Calculated properties

With rigid-ion Morse (force field), we obtain for B3 ZnO a volume of 11.7 Å^3/atom. As measured, ZnO (P63mc) has a volume of 11.90 Å³/atom (293 K, diffraction).

Calculations on ordered MoSe₁.₂₅Te₀.₇₅ (Pm, #6) (under biaxial strain of -1% in the (001) plane) with r2SCAN+D3(BJ)-ATM (remark: doubtful) yield a relative permittivity ε_r (electronic contribution, averaged over directions) of 13.65 and a static refractive index n(0) averaged over directions of 3.694.

Calculations on Bi4O4Cl3Br (Amm2) with vdW-DF2 (remark: doubtful: it includes the strain energy of another functional's geometry) yield a formation energy from the elements of -1.31 eV per atom.

Calculations on InGaPAs (P3m1) (+1% biaxial strain in the (0001) plane) with PBE yield a volume of 25.5 Å^3/atom.

With PBEsol, we obtain for Ni₃Cu₃Sn₂ (Amm2, #38) a longest Cu bond length in the first coordination shell of 2.882 Å.

Calculations on LuTaO₄ (Pc, #7) with RPBE yield a m_h* (harmonic average over directions) of 2.507 m_e.

Calculations on WSe₃ (P4/ncc, #130) (under biaxial strain of -0.5% in the (001) plane) with HSE06@PBE yield a calculated minimum direct band gap of 0.805 eV.

With PBE, we obtain for LaYO₃ (P3m1, #156) (under biaxial strain of +2.4% in the (0001) plane) a calculated minimum direct band gap of 4.267 eV.

With HSE06@PBE, we obtain for Rb₂S₃ (Cmc2₁, #36) (with the lattice vectors of Cs₂S₃) a calculated energy gap of 2.38 eV.

With PBE, we obtain for a sheet of SnPtS3Se (+1.5% uniaxial strain along a shortest lattice vector) (remark: doubtful) an electron affinity (EA) of 4.98 eV.

With PBEsol, we obtain for TaRuNiAl (P4mm, #99) a K_0 of 209 GPa.

With PBEsol, we obtain for Hg₂NI (R3m, #160) (pressure: 2 GPa) a volume of 23.9 Å^3/atom.